Calculated properties

Formula  Symmetry  Case  Functional  Remark  Result  experimental value
Hf2Se3Te  Pm  neutral Se-on-Te antisite, 24-atom cell  HISS+SOC  -  calculated largest gap near E$_{F}$ 0.812 eV; calculated E$_{gap}$ (HOMO-LUMO) 0.812 eV  -
V$_{3}$SnO$_{8}$  P1, no. 1  -  DFT-HSE06  -  calculated largest gap near E$_{F}$ 2.004 eV; calculated E$_{gap}$ (HOMO-LUMO) 2.004 eV; highest spin moment of any atom 0.882 Bohr magnetons  -
hexagonal Mg$_{3}$BN$_{3}$  -  Zn substitutional on Mg (4-fold site), with 4.17% zinc  DFT-PBEsol  -  calculated largest gap near E$_{F}$ 1.252 eV; calculated E$_{gap}$ (HOMO-LUMO) 1.252 eV  -
cotunnite HfO$_{2}$  Pnma, no. 62  Cu substitutional on Hf, with 25% copper  TASK  -  calculated largest gap near E$_{F}$ 4.122 eV; calculated E$_{gap}$ (HOMO-LUMO) 0.000 eV  undoped HfO2 (monoclinic, P21/c): band gap = 5.8 eV
Mg$_{2}$HgS$_{3}$  Fdd2, no. 43  Cd substitutional on Hg, with 25% cadmium  DFT-HSE06  -  calculated largest gap near E$_{F}$ 2.874 eV; calculated E$_{gap}$ (HOMO-LUMO) 2.874 eV  -
CaSc$_{2}$O$_{4}$  I4$_{1}$/amd, no. 141  P substitutional on O, 1/16 substitution  revM11  -  calculated largest gap near E$_{F}$ 3.315 eV; calculated E$_{gap}$ (HOMO-LUMO) 0.000 eV; cell spin magnetic moment 1 Bohr magnetons; highest spin moment of any atom 0.374 Bohr magnetons  -
VTaO$_{4}$  P2/c, no. 13  neutral vanadium-on-Ta antisite, supercell of 24 atoms  DFT-HSE06  doubtful  calculated largest gap near E$_{F}$ 1.272 eV  -
BaN$_{3}$Cl  P2$_{1}$/m, no. 11  neutral interstitial Ar, supercell of 30 atoms  r²SCAN+rVV10  -  calculated largest gap near E$_{F}$ 4.545 eV; calculated E$_{gap}$ (HOMO-LUMO) 4.545 eV  -
InGa6N7  R3  C substituting for N (site 1 of 3), 1 in 14  DD-PBE0  -  calculated largest gap near E$_{F}$ 1.209 eV; cell spin magnetic moment 1 Bohr magnetons; highest spin moment of any atom 0.269 Bohr magnetons  -
keatite (SiO$_{2}$)  P4$_{3}$2$_{1}$2, no. 96  -  DFT-r2SCAN  -  calculated largest gap near E$_{F}$ 6.364 eV; calculated E$_{gap}$ (HOMO-LUMO) 6.364 eV  SiO2 (amorphous, fused silica): band gap = 9.0 eV (298 K)
MgCu$_{2}$SiS$_{4}$  Pmn2$_{1}$, no. 31  Re substitutional on Si, 1/4 substitution  DFT-PBEsol  doubtful  calculated largest gap near E$_{F}$ 0.601 eV  undoped MgCu2SiS4 (orthorhombic, Pmn21): band gap = 3.2 eV
Ga3AlN3P  Pm  Si substituting for Ga (site 1 of 3), 1 in 12  DFT-HSE06  -  calculated largest gap near E$_{F}$ 0.680 eV; calculated E$_{gap}$ (HOMO-LUMO) 0.000 eV  -
SiGe  Cm, no. 8  P substitutional on Si (next to 3 Ge and 1 Si), 1/18 substitution  DFT-r2SCAN  -  calculated largest gap near E$_{F}$ 0.622 eV; calculated E$_{gap}$ (HOMO-LUMO) 0.000 eV  Si0.5Ge0.5 (alloy, amorphous): optical gap = 1.43 eV (film, hydrogenated a-Si,Ge:H, about 50 at.% Ge, magnetron sputtered, Tauc plot)
alpha-BaZrP$_{2}$O$_{8}$  -  S substitutional on O (site 2 of 3), 1/32 substitution  DFT-HSE06  -  calculated largest gap near E$_{F}$ 5.194 eV; calculated E$_{gap}$ (HOMO-LUMO) 5.194 eV  -
MgSe  R3m, no. 160  I substitutional on Se (site 3 of 3), 1/12 substitution  r²SCAN+D3(BJ)  -  calculated largest gap near E$_{F}$ 2.191 eV; calculated E$_{gap}$ (HOMO-LUMO) 0.259 eV  undoped MgSe (zincblende, F-43m): band gap = 4.0 eV
Mg$_{2}$RhBiO$_{6}$  R3, no. 146  Pt substitutional on Rh, 1/4 substitution  DFT-r2SCAN  -  calculated largest gap near E$_{F}$ 0.951 eV; calculated E$_{gap}$ (HOMO-LUMO) 0.000 eV  -
Mg$_{2}$ZnS$_{3}$  Cc, no. 9  Sb substitutional on Mg (site 2 of 2), 1/12 substitution  DD-PBE0  -  calculated largest gap near E$_{F}$ 1.802 eV; calculated E$_{gap}$ (HOMO-LUMO) 1.802 eV; cell spin magnetic moment 1 Bohr magnetons; highest spin moment of any atom 0.335 Bohr magnetons  -
KCrSeTe  R3m  neutral K vacancy, 28-atom cell  DFT-HSE06  doubtful: the moment doesn't fit the electron count, so bands are partly filled on this k-mesh  calculated largest gap near E$_{F}$ 0.997 eV; calculated E$_{gap}$ (HOMO-LUMO) 0.000 eV; cell spin magnetic moment 21 Bohr magnetons; highest spin moment of any atom 3.330 Bohr magnetons  -
defect antifluorite Li$_{6}$CoO$_{4}$  -  Mn substitutional on Li (site 2 of 2), with 8.33% manganese  DFT-r2SCAN  -  calculated largest gap near E$_{F}$ 0.740 eV; calculated E$_{gap}$ (HOMO-LUMO) 0.740 eV  -
Ga$_{2}$Se$_{2}$Te  I4$_{1}$md, no. 109  Cd substitutional on Ga, 1/12 substitution  optPBE-vdW  -  calculated largest gap near E$_{F}$ 1.637 eV; calculated E$_{gap}$ (HOMO-LUMO) 0.000 eV  -
Sr$_{3}$CaO$_{4}$  Cmmm, no. 65  S substitutional on O (next to 2 Ca and 4 Sr), 1/16 substitution  DFT-HSE06  -  calculated largest gap near E$_{F}$ 4.527 eV; calculated E$_{gap}$ (HOMO-LUMO) 4.527 eV  -
PbSnSSe  P21/m  Te substituting for Se, 1 in 8  DFT-HSE06  doubtful: the cells may differ in a second way, such as a distortion that only some of them made, so their differences needn't come from the stated change  calculated largest gap near E$_{F}$ 1.074 eV; calculated E$_{gap}$ (HOMO-LUMO) 1.074 eV  -
Cd$_{2}$ZnWO$_{6}$  P2$_{1}$/c, no. 14  Hg substitutional on Zn, 1/4 substitution  DFT-HSE06  -  calculated largest gap near E$_{F}$ 3.137 eV; calculated E$_{gap}$ (HOMO-LUMO) 3.137 eV  -
Zn$_{2}$SnSiN$_{4}$  I$\bar{4}$, no. 82  -  DFT-r2SCAN  -  calculated largest gap near E$_{F}$ 1.837 eV; calculated E$_{gap}$ (HOMO-LUMO) 1.837 eV  -
CdAs2  I4122  Hf substituting for Cd, 1 in 8  MVS  -  calculated largest gap near E$_{F}$ 0.650 eV; calculated E$_{gap}$ (HOMO-LUMO) 0.000 eV  undoped CdAs2 (I4122): band gap = 1.0 eV (298 K)
LiNbO3-type LiTaO$_{3}$  -  -  DFT-r2SCAN  -  calculated largest gap near E$_{F}$ 4.357 eV; calculated E$_{gap}$ (HOMO-LUMO) 4.357 eV  band gap = 4.53 eV (powder, diffuse reflectance)
IrP$_{2}$  P2$_{1}$/c, no. 14  -  DFT-PBEsol  -  calculated largest gap near E$_{F}$ 0.737 eV; calculated E$_{gap}$ (HOMO-LUMO) 0.737 eV  optical gap = 1.0 eV (arsenopyrite, powder, 295 K, approximate, diffuse reflectance)
Ba$_{2}$CoSi$_{2}$O$_{7}$  C2/c, no. 15  -  r²SCAN+rVV10  -  calculated largest gap near E$_{F}$ 2.085 eV; calculated E$_{gap}$ (HOMO-LUMO) 2.085 eV  -
α-Cu$_{3}$V$_{2}$O$_{8}$  P$\bar{1}$, no. 2  -  r²SCANh  -  calculated largest gap near E$_{F}$ 2.130 eV; calculated E$_{gap}$ (HOMO-LUMO) 2.130 eV; highest spin moment of any atom 0.744 Bohr magnetons  band gap = 2.18 eV (powder, diffuse reflectance)
MgZnS$_{2}$  P$\bar{4}$m2, no. 115  neutral interstitial He, 32-atom supercell at +1.5% (001) epitaxial strain  evGW@r²SCAN  -  calculated largest gap near E$_{F}$ 4.644 eV; calculated E$_{gap}$ (HOMO-LUMO) 4.644 eV  -
ScAlO$_{3}$ perovskite  -  Ta substitutional on Al, 1/8 substitution  v2-sregTM  -  calculated largest gap near E$_{F}$ 3.527 eV; calculated E$_{gap}$ (HOMO-LUMO) 0.619 eV  -
stannite Cu2ZnSiTe4  I-42m  Pt substituting for Zn, 1 in 4  DFT-HSE06  -  calculated largest gap near E$_{F}$ 0.516 eV; calculated E$_{gap}$ (HOMO-LUMO) 0.000 eV  undoped Cu2ZnSiTe4 (stannite, I-42m): band gap = 1.47 eV (300 K, direct)